Computed values

chalcopyrite MgSnAs2 | r²SCAN | volume: 27.6 Å³ per atom
Ba4Ga3Si (Pmm2) | r²SCAN | volume: 34.8 Å³ per atom
SrLa4Si3O13 (P63) | r²SCAN | volume: 14.1 Å³ per atom
CsPbF3 (R3c) | r²SCAN | volume: 22.1 Å³ per atom [experimental value: volume = 21.84 Å³/atom (diffraction)]